Calculated properties

compound & space group & case & method & remark & net moment [μB/atom] & measured \\
\hline
HfVSe$_4$ & C2/m, monoclinic & isolated sheet, 1 layer & rSCAN & - & 0.19 & - \\
VTaO4 & I-4m2 & - & GGA-PBEsol & - & 0.32 & - \\
Mn$_2$CuAuIn$_8$ & P422, tetragonal & - & MS2 & not the ground state & 0.61 & - \\
VZrCN & P3m1 & - & GGA-PBE & - & 0.14 & - \\
Zr$_2$NbMn$_8$Al & P3m1, trigonal & - & GGA-PBE & doubtful & 0.08 & - \\
Mn$_3$FeCo$_4$P$_4$ & Pm, monoclinic & - & GGA-PBE & - & 0.90 & - \\
(10$\bar{1}$0) Fe$_2$Ni surface & P$\bar{3}$m1, trigonal & 7.0 Å film & GGA-PBE & - & 1.94 & - \\
NaFeO2 & R-3m & (11-20) surface, 5.7 Å film & DFT-LDA & - & 0.53 & - \\
B2 CoFe & Pm$\bar{3}$m, cubic & - & r²SCAN & - & 2.42 & net moment 2.42 μB/atom (at room temperature, by vibrating sample magnetometry, on an annealed powder) \\
NaLiTiCoO4 & Cm & - & GGA-PBEsol & - & 0.38 & - \\
Cu$_3$RhCo$_2$Al$_6$ & Cmmm, orthorhombic & - & GGA-PBEsol & doubtful & 0.03 & - \\
Ba$_2$ZrRuO$_6$ & P4/mmm, tetragonal & - & GGA-PBEsol & doubtful & 0.20 & - \\
(11$\bar{2}$0) RuCoNi surface & P3m1, trigonal & 5.1 Å film & vdW-DF-cx & - & 0.68 & - \\
(010) VGeSn surface & Fdd2, orthorhombic & 11.2 Å film & GGA-PBEsol & - & 0.23 & - \\
YMoSe$_3$ & P3m1, trigonal & - & PBE+rVV10L & - & 0.24 & - \\
(11$\bar{2}$0) MgNiO$_2$ surface & R$\bar{3}$m, rhombohedral & 7.5 Å film & GGA-PBE & - & 0.42 & - \\